With PET-MAD-S 1.6 (machine-learned potential), we obtain for trigonal scandium aluminum oxide (ScAl₃O₆) (P3̄m1) (at a pressure of 12 GPa) a volume of 9.2 Å³ per atom. Calculations on orthorhombic CaZrAs₂Si₂ (Imm2) with PET-OMat-S (machine-learned potential) yield a volume of 20.9 Å³ per atom. With PET-OMat-S (machine-learned potential), we obtain for pyrite-type CuS₂ (-3% [111] uniaxial strain) a volume of 16.2 Å³ per atom. Experiment gives unstrained CuS2 (Pa-3) a volume of 16.17 Å³/atom (diffraction). With PBE, we obtain for monoclinic yttrium hafnium titanium oxide (Y₂HfTiO₇) (C2/m) (C2/m ordering, 100% unlike pairs) a volume of 15.7 Å³ per atom. With r2SCAN, we obtain for trigonal titanium tantalum niobium carbide (Ti₂Ta₃Nb₃C₄) (P3m1) (-1% [0001] uniaxial strain) a volume of 13.7 Å³ per atom. Calculations on Ga2AlPAs2 (C2) (+2.25% biaxial strain in the (001) plane) with GFN1-xTB (tight binding) yield a volume of 23.2 Å³ per atom. Calculations on orthorhombic BC₂O (Pmm2) with revPBE (remark: doubtful: it relaxed to a cell whose proportions differ from the given one's by over 8%) yield a volume of 11.0 Å³ per atom. With WC, we obtain for rutile HfO₂ (P4₂/mnm) a volume of 12.4 Å³ per atom. Experimentally, HfO2 (P21/c) has a volume of 11.53 Å³/atom (diffraction).